Simulation summary

Crystal  Symmetry  experiment  Method  Result
Co4Y3  Immm, no. 71  -  r2SCAN meta-GGA  maximum local magnetic moment 1.54 μ_B; J_s 0.00 T; Fermi-level spin polarization magnitude 0.00 %; magnetic energy difference ΔE = E_other − E_FM (lowest-energy other order) -49 meV per magnetic atom
V5S8 (pentavanadium octasulfide)  C2/m, no. 12  ordered moment 1.5 μB (for V, neutron diffraction)  r2SCAN meta-GGA  maximum local magnetic moment 1.77 μ_B; J_s 0.00 T; magnetic energy difference ΔE = E_other − E_FM (lowest-energy other order) -3 meV per magnetic atom